Calculated properties

Within HSEsol, MgMnP (P4/nmm) is found to have a magnetization M of 1.3 μB/atom.
Within DFT (PBEsol), a Sc<sub>Ta</sub> center (site 1 of 4) in Ta<sub>5</sub>Nb<sub>2</sub>MoC<sub>8</sub> (C2/m) (1 in 10) (remark: doubtful) is found to have a substitutional energy of -0.8 eV.
A Sn<sub>Ca</sub> center in dicalcium cuprate (Immm) (1 in 10) was studied in r2SCAN meta-GGA, where its unit-cell parameter a equals 3.276 angstrom, its cell length b equals 3.795 angstrom, its lattice parameter c equals 12.14 angstrom, its average of the 7 shortest interatomic distances from the doping site equals 2.528 angstrom and its ΔV/V (per-atom volumes) equals 1.492 %.
neodymium dioxide (C2/m) was studied in PBEsol+SOC, where its largest atomic spin magnetic moment equals 2.785 Bohr magnetons and its highest atom-resolved orbital moment m<sub>L</sub> in absolute value equals 2.199 Bohr magnetons.
An As<sub>Ge</sub> center in PtNi<sub>3</sub>GeSi<sub>3</sub> (R3) (1 in 4) was studied in DFT (PBEsol) (remark: doubtful: the average over energy may be far from the value at the Fermi level itself, and can even change the other way), where its mean density of states in a window of roughly ±0.4 eV centred on E<sub>F</sub> equals 0.408 states/eV per atom.
Cd substituting for Au in CaPdAuAg (I-4m2) (1 in 8) was studied in r2SCAN meta-GGA, where its substitutional energy equals 0.6 eV.
Within HSE06 hybrid DFT, a neutral Ge<sub>i</sub> center in Sr<sub>2</sub>Cu<sub>4</sub>GeP<sub>3</sub> (P-4m2) (40-atom cell) is found to have a mean density of states in a window of roughly ±0.4 eV centred on E<sub>F</sub> of 0.226 states/eV per atom.
Within DFT (PBEsol), B2 MnPd (Pm-3m) is found to have a mean density of states in a window of roughly ±0.4 eV centred on E<sub>F</sub> of 0.643 states/eV per atom and a largest atomic spin magnetic moment of 3.845 Bohr magnetons. In the lab, MnPd (CuAuI type, P4/mmm) shows an ordered moment of 4.4 μB (for Mn, 298 K, neutron diffraction).
Within DFT (PBEsol), the (010) surface of InBi (Pmmn) (11.3 Å film) is found to have an electron work function of 4.1 eV.
Within SevenNet-0 (machine-learned potential), Co7IrGe8 (R3) is found to have an atomic volume of 13 A^3/atom.
Ga<sub>2</sub>SiSe (110) (I-42d) (6.0 Å film) was studied in DFT-LDA, where its valence band maximum below the vacuum level equals 5.2 eV.
In<sub>2</sub>GaP<sub>3</sub> (Pmm2) was studied in DSH, where its computed widest gap in the density of states around E<sub>F</sub> equals 1.632 eV and its computed energy of the lowest unoccupied state relative to the highest occupied state equals 1.632 eV.
A Sb<sub>Mg</sub> center in Mg<sub>2</sub>PN<sub>3</sub> (Cmc2<sub>1</sub>) (1 in 16) was studied in GW (G0W0@r²SCAN), where its computed widest gap in the density of states around E<sub>F</sub> equals 1.833 eV and its computed energy of the lowest unoccupied state relative to the highest occupied state equals 1.833 eV. Measurements on undoped Mg2PN3 (Cmc21) find a band gap of 5.3 eV (powder, N K-edge X-ray emission and absorption spectroscopy).
MnCo<sub>2</sub>As<sub>2</sub> (P-3m1) was studied in r2SCAN meta-GGA, where its unit-cell parameter a equals 3.830 angstrom, its lattice parameter c equals 5.842 angstrom, its density ρ equals 7.217 g/cm3, its mean nearest-neighbour (NN) spacing equals 2.355 angstrom and its average distance between Mn and its 6 nearest neighbours equals 2.678 angstrom.
A S<sub>N</sub> center (site 2 of 4) in HfZr<sub>4</sub>CN<sub>4</sub> (I4mm) (1 in 20) was studied in DFT (PBEsol), where its mean density of states in a window of roughly ±0.4 eV centred on E<sub>F</sub> equals 0.284 states/eV per atom.
A neutral Co<sub>Al</sub> center in FeCoAl<sub>2</sub> (P4/mmm) (under +2.25% of biaxial strain in the (001) plane, 32-atom cell, from the pure elements) was studied in r2SCAN meta-GGA (remark: doubtful: it includes the strain energy of another functional's geometry), where its formation enthalpy equals 0.9 eV.